Calculations on Al6C3N2 (space group R-3m, no. 166) with Boltzmann equation in the hybrid HSE06 yield a share of the lattice thermal conductivity that is tunnelling between modes at 300 K by the Boltzmann equation in HSE06 of 1.16 %, a ratio of the best direction's lattice thermal conductivity to the worst's at 300 K by the Boltzmann equation in HSE06 of 1.58, a lattice thermal conductivity in its worst direction at 300 K by the Boltzmann equation in HSE06 of 29.48 W/(m K), a mean width of the phonons, as a share of their frequency, at 300 K by the Boltzmann equation in HSE06 of 0.75 % and a mean lattice thermal conductivity in HSE06 at 300 K of 40.8 W/(m K).
With HSE06, we obtain for Ca4TeS3 (space group Pm-3m) a calculated least direct gap of 3.03 eV, a calculated band gap with spin-orbit coupling of 2.87 eV, a density of 3.11 g/cm³ and an energy above competing phases of 99 meV/atom.
With r²SCAN+rVV10, we obtain for Ti3Mn (space group Immm, no. 71) a bulk modulus of 147 GPa.
Calculations on Cr3Si-type Nb3Sb with r²SCAN, for the best-conducting or the mean polarisation (remark: above a zero of ε1 at 0.17 eV that is too damped to count) yield an energy of the lowest plasmon for the best-conducting or the mean polarisation of 20.12 eV.
With Boltzmann equation in PET-OMat, on a structure that the potential relaxed and DFT didn't, we obtain for ZnGa2O4 (space group Fd-3m) (temperature: 300) a share of the lattice thermal conductivity that is tunnelling between modes at 300 K by the Boltzmann equation in a learned potential of 4.00 %, a share of the heat-carrying phonons' scattering that is by four-phonon collisions at 300 K by the Boltzmann equation in a learned potential of 4.0 %, a free path beyond which half of the heat is carried at 300 K by the Boltzmann equation in a learned potential of 109.7 nm, a lattice thermal conductivity along a at 300 K by the Boltzmann equation in a learned potential of 18.59 W/(m K), a lattice thermal conductivity along b at 300 K by the Boltzmann equation in a learned potential of 18.59 W/(m K) and a lattice thermal conductivity along c at 300 K by the Boltzmann equation in a learned potential of 18.59 W/(m K). In the lab, ZnGa2O4 (Fd-3m) shows a thermal conductivity of 19.46 W/(m K) (polycrystal, 295 K) and a thermal conductivity of 22.1 W/(m K) (spinel, single crystal, 298 K).
Calculations on Pt3Se4 (space group R-3m, no. 166) with rev-vdW-DF2 yield a formation energy of -0.33 eV/atom.
With r2SCAN, we obtain for the (011) surface of Y3BiO7 (space group Cmcm, no. 63) a surface energy of 0.89 J/m2.
With r2SCAN, we obtain for RbEr2Cu3S5 (space group Cmcm, no. 63) a bulk modulus of 62 GPa.
Calculations on the (151) surface of C49 TiSi2 (space group Cmcm) with r2SCAN yield a work function of 4.37 eV. In experiments on TiSi2 (Fddd), the work function is 4.1 eV.
Calculations on Zr3Ru (space group Cmcm, no. 63) with r2SCAN yield a volume of 21.0 Å³/atom.
With r2SCAN, we obtain for the (101) surface of α-molybdenum disilicide (space group I4/mmm, no. 139) a work function of 5.07 eV. In experiments on MoSi2 (I4/mmm), the work function is 4.73 eV.
Calculations on YAlCO (space group R-3m, no. 166) with a fit to the RPA's screening (on r²SCAN's bands) yield an inverse range of the screening of 1.38 Å⁻¹.
Calculations on YWO4 (space group Cmmm, no. 65) with r²SCAN+U yield a shear modulus of 82 GPa and a Young's modulus of 216 GPa.
Calculations on Zn3BeTe4 (space group I-42m) (temperature: 900, bands: hse06, carriers: electrons, doping: 19) with r²SCAN's bands fitted to HSE06's (with spin-orbit coupling) yield a band gap of the bands used, in HSE06 with spin-orbit coupling of 2.49 eV.
With r2SCAN, we obtain for Cu2TeBr (space group I-42d, no. 122) a bulk modulus of 49 GPa.
Calculations on MnP-type rhodium silicide with phonons alone in r²SCAN, at 300 K yield a mean free path of electrons at 300 K in r2SCAN, with any correction for spin-orbit coupling of 6.3 nm and a phonon-limited resistivity at 300 K in r2SCAN, with any correction for spin-orbit coupling of 50.50 μΩ cm.